orthorhombic NaNH2: calculated and measured properties

Highest zone-center phonon (calculated without LO-TO splitting): calculated: r2SCAN 3457 cm⁻¹; PBEsol 3351 cm⁻¹ | measured: 3261 cm⁻¹ (powder, 295 K, Raman spectroscopy); 3258 cm⁻¹ (powder, 295 K, Raman spectroscopy)